Computed values

Compound  Space group  System  Theory  Remark  Ionisation energy [eV]  measured
3R-MoS$_2$  -  2D sheet, 3-layer  r2SCAN+rVV10  doubtful  5.52  MoS2 (2H monolayer, P63/mmc): ionisation energy = 6.02 eV (monolayer, UPS)
CSi$_7$  P3m1, trigonal  (11$\bar{2}$0) surface plane, 9.1 Å thick film  GGA-PBEsol  -  4.95  -
WSSe  -  2D sheet, -1% in-plane biaxial strain  GGA-PBE  doubtful  5.01  -
Janus SnSSe  -  2D sheet, 1 monolayer  PBE+D3(BJ)  doubtful  5.97  -